DFT results

crystal  symmetry  system  theory  remark  result  experiment
filled skutterudite Fe4P12Pr  -  -  AM05  -  cell parameter a 7.714 Å  a = 7.813 Å (diffraction)
orthorhombic Dy4GaS9Sb  Aea2, No. 41  based on the r2SCAN crystal structure  G0W0 from HSE06  4f levels left out  calculated E_g^dir 3.71 eV  band gap 2.58 eV (orthorhombic)
sillenite-type Bi12GeO20  -  -  PBE0  -  static ε_r 43.1  static permittivity 38 (point group 23, single crystal)
CaWO4  I41/a  on the r2SCAN structure  hybrid DFT (HSE06)  on the structure from r²SCAN  ion-clamped dielectric constant 3.45  electronic permittivity 3.75 (scheelite, along c)